DFT results

Crystal, Space group, System, Method, Remark, Result, lab value
NpCl3F, C2/m, -, r2SCAN+rVV10, -, volume 23.3 Å³ per atom, -
(011) Y2CuS2O14Te2 surface, P-1, "top layer half a layer of O, then half a layer of S2O2, O, half a layer of O and Y, from the bulk band edges", HSE06 hybrid DFT, -, ionization potential 10.20 eV, -
cubic MgO2, -, substitutional nitrogen impurity at the oxygen site, HSE06 hybrid DFT, -, transition level above valence band (+1/0) 1.42 eV; transition level below conduction band (+1/0) 4.93 eV; transition level above valence band (0/-1) 2.88 eV; transition level below conduction band (0/-1) 3.48 eV, -
(100) Nb3Si surface, I-4, "top layer Nb, then Si", r2SCAN meta-GGA, -, outer atoms move out from slab middle (Nb) -0.28 Å, -
(101) SnMnCa surface, P4/nmm, "top layer Sn, then Mn, from the bulk band edges", r2SCAN meta-GGA, -, ionization potential 4.40 eV, -
FePd0.5Ni0.5, P4/mmm, randomly mixed alloy, r2SCAN meta-GGA, -, volume 12.5 Å³ per atom, -
(121) orthorhombic inverse perovskite Ca3GeO surface, Pnma, "top layer 4 Ca, then Ca, from the bulk band edges", r2SCAN meta-GGA, "The ionisation energy lies outside the usual range, so it may be wrong", electron affinity 1.26 eV, -
GaP, -, substitutional silicon impurity at the phosphorus site, HSE06 hybrid DFT, -, transition level above valence band (0/-1) 0.16 eV; transition level below conduction band (0/-1) 2.08 eV, "GaP (F-43m): defect level above the valence band = 204 meV (for Si, acceptor, P site, ground state); GaP (zincblende, F-43m): defect level above the valence band = 0.21 eV (for Si, acceptor, P site)"
monoclinic ZrO2, P2_1/c, aluminum–carbon defect pair (Al_{Zr}–C_{O}), r2SCAN meta-GGA, the host may rearrange around Al_Zr–C_O(+5); Al_Zr–C_O(+5) may not be converged, metastable transition level above valence band (+5/+4) 2.36 eV, -
ZnCdS2, Pmc2_1, vacancy on the zinc sublattice, r2SCAN with HSE06 band edges, further charges may be stable, transition level above valence band (-1/-2) 1.15 eV; transition level below conduction band (-1/-2) 1.47 eV, -
Ba3SrZn2W2O12, R3m, "O vacancy, site 9b at 0.17 0.83 0.08, in the growth that favours it most", r2SCAN with HSE06 band edges, further charges may be stable, formation energy with Fermi level at valence band top (charge +2) -4.87 eV; formation energy with Fermi level at valence band top (charge +1) -1.22 eV; formation energy with Fermi level at valence band top (charge 0) 2.34 eV, -
SiC, P3m1, -, r2SCAN meta-GGA, -, volume 10.3 Å³ per atom, "SiC (27-layer polytype, R3m): volume = 10.34 Å³/atom (diffraction)"
MgV4O8, C2, -, r2SCAN+U, -, net magnetic moment 0.00 μB per atom, -
SrThBr6, Pmma, interstitial Sr, r2SCAN+rVV10 with HSE06 band edges, further charges may be stable, transition level above valence band (+2/+1) 3.04 eV; transition level below conduction band (+2/+1) 0.77 eV, -
(110) GaMg2PN4 surface, Pmn2_1, "top layer Ga, then N", r2SCAN meta-GGA, -, surface energy 1.48 J/m², -
(110) LaBa4O5 surface, I4, "top layer Ba, then O", r2SCAN meta-GGA, -, work function 2.49 eV, -
BiTlTe2, R-3m, excess electron self-trapped as a small polaron, r2SCAN+rVV10, no self-trapped carrier was found, trapping energy 0.00 eV, -
(001) kesterite SnZnCu2Se4 surface, -, "top layer 2 Se, then CuZn and, on the other side, top layer CuSn, then 2 Se", r2SCAN meta-GGA, -, mean surface energy 0.80 J/m²; mean tensile surface stress averaged over directions 0.9 N/m, -
CaGeB2O6, R-3, substitutional aluminum impurity at the germanium site, HSE06 hybrid DFT, further charges may be stable, transition level above valence band (0/-1) 0.93 eV; transition level below conduction band (0/-1) 5.77 eV, -
(100) AuPd2Zr2 surface, Cmcm, "top layer Pd, then Zr", r2SCAN meta-GGA, -, work function 4.71 eV, -
(11-3) CrAlY2O6 surface, P2_1/c, "top layer O, then 3 O", r2SCAN+U, -, surface energy 1.67 J/m², -
Cu6SnWS8, F-43m, "neutral W vacancy, W-rich", r2SCAN meta-GGA, -, unrelaxed formation energy 5.18 eV; change of net moment 0.0 μB, -
(10-2) KHC2O4 surface, P2_1/c, "top layer K, then HCO3", r2SCAN+rVV10, -, filled surface states above valence top 0.15 eV; tensile surface stress averaged over directions -0.1 N/m, -
tetragonal SnSrO3, I4/mcm, native oxygen interstitial, r2SCAN with HSE06 band edges, further charges may be stable, transition level above valence band (+1/0) 0.73 eV; transition level below conduction band (+1/0) 2.75 eV; transition level above valence band (0/-2) 2.97 eV; transition level below conduction band (0/-2) 0.51 eV, -